With EV93, we obtain for chalcopyrite AgAlS2 (-1.2% (001) biaxial strain) a calculated bandgap of 2.66 eV. In experiments on unstrained AgAlS2 (I-42d), the band gap is 3.13 eV (single crystal, room-temperature gap).

Calculations on rhombohedral Sn3TeSe5 [R3, No. 146] (+1.5% (0001) biaxial strain) with rVV10 (remark: without LO-TO splitting) yield a top zone-centre optical mode of 201 1/cm.

With LDA (VWN), we obtain for trigonal tin sulfide SnS [P3m1, No. 156] (+1.5% equibiaxial strain in (0001), other strain components zero) a calculated minimum vertical band gap of 1.181 eV. Experiment gives unstrained SnS (α, orthorhombic) a smallest direct gap of 1.3 eV.

Calculations on tetragonal tin lead titanium oxide SnPbTi2O6 [P4mm, No. 99] with HSE06 yield an atomic volume of 13.6 A^3/atom.

With r2SCAN, we obtain for trigonal lead tin cadmium telluride Pb2Sn2CdTe5 [P3m1, No. 156] a formation energy from the elements of -0.41 eV/atom.

With r2SCAN, we obtain for orthorhombic cobalt indium germanide Co4In3Ge [Pmmm, No. 47] a net spin moment of 0.37 μB/atom.

With MACE-MPA-0+D3(BJ) (machine-learned potential), we obtain for rhombohedral ordered Ga0.25Al0.75N [R-3m, No. 166] an atomic volume of 8.4 A^3/atom.

Calculations on monoclinic In4BP3Sb2 [Cm, No. 8] with r2SCAN (remark: doubtful: the gap is so narrow that the bands may be inverted) yield a harmonic mean of the directional hole effective masses of 0.089 mₑ.

With TASK, we obtain for rhombohedral strontium bismuth selenide Sr3Bi2Se6 [R-3m, No. 166] an electron band mass of 0.40 mₑ.

With HSE06, we obtain for tetragonal intermetallic TaIrGa5 [P4/mmm, No. 123] (constrained to the ZrIrGa5 lattice) a D(E) averaged from about 0.2 eV below to about 0.2 eV above EF of 0.334 states/eV per atom.

Calculations on rhombohedral ZnGaAsS [R3m, No. 160] (+0.75% (0001) biaxial strain) with PBEsol on HSE06 bands + SOC yield a directionally averaged electron mobility at 300 K of 1171 cm²/(V s), a mean electron mobility in the plane of strain at 300 K of 1176 cm²/(V s), a 300 K electron mobility, perpendicular to the plane of strain of 1160 cm²/(V s), a directionally averaged hole mobility at 300 K of 266.8 cm²/(V s), a mean mobility of holes parallel to the strained plane at 300 K of 373.6 cm²/(V s) and a mobility of holes along the normal to the strained plane at T = 300 K of 53.24 cm²/(V s).

With HSE06, we obtain for tetragonal potassium gold carbide KAuC2 [P4/mmm, No. 123] an atomic volume of 24.4 A^3/atom.